Computed values

formula  space group  case  method  V/N [Å^3/atom]  experiment
C15 TiBe2  -  -  r2SCAN  11.1  -
Mn2NiSi6  Cmmm, No. 65  without spin polarization  r2SCAN  12.6  -
Fe7O10  Cm, No. 8  -  r2SCAN+U  10.9  -
Cs2ZrF6  P-3m1, No. 164  -  PBE  21.1  volume = 19.81 Å³/atom (diffraction)